DFT results

In experiments on ZnS (F-43m) at ambient pressure, the volume is 20.51 Å³/atom (diffraction). When zinc-blende ZnS (F-43m) (at 9 GPa) is calculated with AM05, the atomic volume is 17.5 Å³/atom.
We ran r2SCAN meta-GGA on ZrTaAl2 (P4/mmm) and found that its atomic volume is 17.8 Å³/atom.
When AlB2N3 (I-4m2) is calculated with MACE-MPA-0+D3(BJ) (machine-learned potential), the atomic volume is 7.2 Å³/atom.
Measurements on Li2CuP (P63/mmc) find a volume of 13.67 Å³/atom (150 K, diffraction). When Li2CuP (P63/mmc) is calculated with optB88-vdW, the atomic volume is 13.7 Å³/atom.
We ran DFT-LDA on K2Pt (Fm-3m) and found that its atomic volume is 32.0 Å³/atom.
When TiB2 (P6/mmm) at ambient pressure is measured, the volume is 8.59 Å³/atom (diffraction). We ran PET-OMat-S (machine-learned potential) on AlB2-type TiB2 (P6/mmm) (at 4.5 GPa) and found that its atomic volume is 8.4 Å³/atom.
Experimentally, unstrained Pt3In (Pm-3m) has a volume of 15.86 Å³/atom (diffraction). When L12 Pt3In (Pm-3m) ((001) plane strained biaxially by -1%) is calculated with vdW-DF-C09, the atomic volume is 16.0 Å³/atom.
Measurements on Cs2NaVCl6 (Fm-3m) find a volume of 27.72 Å³/atom (296 K, diffraction). We ran r2SCAN meta-GGA on Cs2NaVCl6 (Fm-3m) and found that its atomic volume is 27.6 Å³/atom.
As measured, YB2 (P6/mmm) at ambient pressure has a volume of 11.98 Å³/atom (diffraction). We ran BLYP on AlB2-type YB2 (P6/mmm) (at 3 GPa) and found that its atomic volume is 12.2 Å³/atom.
As measured, SnO2 (P42/mnm) has a volume of 11.92 Å³/atom (diffraction). When rutile SnO2 (P42/mnm) is calculated with optB86b-vdW, the atomic volume is 12.4 Å³/atom.
When TaNbC2 (P-6m2) is calculated with r²SCAN+SOC, the atomic volume is 13.1 Å³/atom.
When NaTaP2 (R-3m) is calculated with GGA-PBEsol, the atomic volume is 18.6 Å³/atom.
In the lab, unstrained Ge (Fd-3m) shows a volume of 22.64 Å³/atom (298 K, diffraction). We ran GFN1-xTB (tight binding) on Ge ((001) plane strained biaxially by +0.75%) and found that its atomic volume is 24.6 Å³/atom.
When RuAl (Pm-3m) is measured, the volume is 13.39 Å³/atom (diffraction). When B2 RuAl (Pm-3m) is calculated with DFT-LDA, the atomic volume is 13.0 Å³/atom.
We ran GGA-PBE on SrAl2Si2 (P-3m1) and found that its atomic volume is 22.7 Å³/atom.
Measurements on BN (F-43m) find a volume of 5.91 Å³/atom (diffraction). When w-BN (P63mc) is calculated with PW91, the atomic volume is 6.0 Å³/atom.